DFT results

Ga1 Rh6 Sn4 Zn1 [P6/mmm], constrained to the Co₆ZnGaSn₄ lattice by r2SCAN => lowest optical phonon frequency at Γ (imaginary shown as negative) -79.35 cm-1
ordered Si₀.₅Ge₀.₅ [P3̄m1], -1.5% equibiaxial strain in (0001) by PET-OMat-S (machine-learned potential) => volume 21.4 Å³ per atom
Au3 Li1 Y4 [P4/mmm] by HSE06 => ΔE_f -0.68 eV/atom
Mg4 S3 Se2 Zn1 [R3m], +0.5% equibiaxial strain in (0001) by PET-OMat-S (machine-learned potential) => volume 24.1 Å³ per atom
Ag1 Ba1 P3 Si2 [P2₁/m] by MS2 (remark: doubtful: it includes the strain energy of another functional's geometry) => ΔE_f -0.46 eV/atom
Br1 Cs1 F2 [R3̄m], -0.75% equibiaxial strain in (0001) by PBEsol (remark: without LO-TO splitting) => highest phonon wavenumber at q = 0 (without LO–TO splitting) 448 cm-1
In2 S1 Se5 Y2 [Cm], uniaxial [001] strain of -1.5% by rVV10 => E_strained − E_unstrained 1.048 meV/atom, σ (uniaxial, tension positive) -0.770 GPa
Ba2 Ir1 O4 [I4/mmm], sheared by +2.4% between the [100] and [001] axes by HSE06 => lowest optical phonon frequency at Γ (imaginary shown as negative) 94.55 cm-1
Cu1 Pt1 S2 Sb1 [Cmc2₁] by PET-OMat-S (machine-learned potential) => lowest optical phonon frequency at Γ (imaginary shown as negative) 70.40 cm-1
Al1 As2 B2 P1 [Imm2] by r2SCAN50 => calculated electronic band gap 3.48 eV
Au1 Hf2 Mn1 [P4/mmm], constrained to the Hf₂MoAu lattice by HSE06 => N(E) within ~0.2 eV of E_F 0.467 states/eV per atom, Fermi-surface average of v_F 4.405 10⁵ m/s
Os1 Sc2 Zn3 [P4/mmm], constrained to the Mg₃Sc₂Os lattice by PBEsol => lowest optical phonon frequency at Γ (imaginary shown as negative) 22.93 cm-1
h-MgO, pressure: 4 GPa by r2SCAN => relative change in volume ΔV/V_0 -2.652 %
BaP [C2/m] by PBEsol (remark: without LO-TO splitting) => highest phonon wavenumber at q = 0 (without LO–TO splitting) 412 cm-1
Al4 Cu1 Pt1 Ru2 [C222] by PBEsol => bulk modulus 189 GPa
Na2CdSnSe3S [P1] by LDA => electron effective mass m* 0.21 m_e
As1 Bi2 Sb1 Y4 [P2/m] by r2SCAN => ⟨d⟩ from the Y site to its 6 NNs 3.086 Å
Rb2Ag2ThS4 [C2/m], on the lattice of K2Ag2ThS4 by PBEsol (remark: without LO-TO splitting) => highest phonon wavenumber at q = 0 (without LO–TO splitting) 293 cm-1
Hg2 Mg2 Se1 Te3 [Cm] by PBEsol => electron effective mass m* 0.07 m_e
Ba2 Ca1 O6 W1 [C2/m], uniaxial [001] strain of +1% by r2SCAN => first-shell Ba bond distance (max.) 3.256 Å, average transverse strain -0.290 %
ordered Cd₀.₂₅Zn₀.₇₅S [Amm2] by B3LYP => calculated minimum vertical band gap 3.111 eV [experiment: Cd0.25Zn0.75S (alloy, P63mc): band gap = 3.2 eV (film, optical absorption)]
S5 Se2 Sn7 [R3̄m] by PET-OMAD-S (machine-learned potential) => ΔE_f -0.46 eV/atom
Hf4 Rh1 Zn1 [P4/mmm] by r2SCAN => volume 19.1 Å³ per atom
ordered SnS₀.₇₅Te₀.₂₅ [C2/m] by PBEsol => modulus of rigidity (Hill average) 28.67 GPa, E_Hill 73.47 GPa, Poisson's ratio ν_H in the Hill approximation 0.281, longitudinal sound velocity v_l (polycrystalline) 4.055 km/s, shear sound speed (polycrystalline) 2.237 km/s, θ_D^el 252.8 K
Co2 Hf1 Si2 [I4/mmm] by SevenNet-0 (machine-learned potential) => volume 13.4 Å³ per atom
ordered MgS₀.₂Se₀.₈ [I4/mmm], +1.5% biaxial strain in (001), no Poisson relaxation by HSE06 => calculated minimum vertical band gap 2.874 eV
α-Sn, uniaxial [110] strain of -3% by LDA => N(E) within ~0.2 eV of E_F 0.089 states/eV per atom
Al3BN2P2 [Cm] by PET-OMat-S (machine-learned potential) => θ_D^el 711.7 K
Ge1 Se2 Sr1 [Cm] by HSE06 => calculated density 4.607 g/cm³, mean nearest-neighbour (NN) spacing 2.664 Å, lattice constant a 6.155 Å, b 6.054 Å, unit-cell parameter c 6.156 Å, angle β between the conventional lattice vectors a and c 90.57 deg
Cu1 K1 O1 [Cmcm] by AFQMC => cohesive energy 3.482 eV/atom
Mo1 Na2 O2 Se2 [C2/c] by HSE06 (remark: doubtful: it relaxed to a cell whose proportions differ from the given one's by over 8%; without LO-TO splitting) => highest phonon wavenumber at q = 0 (without LO–TO splitting) 931 cm-1
Ru3 Ta1 [I4/mmm], constrained to the WRu₃ lattice by r2SCAN => in-plane ρ_0 × λ (⊥ c) 5.712 10⁻¹⁶ Ω m², ρλ along the c-axis 5.660 10⁻¹⁶ Ω m²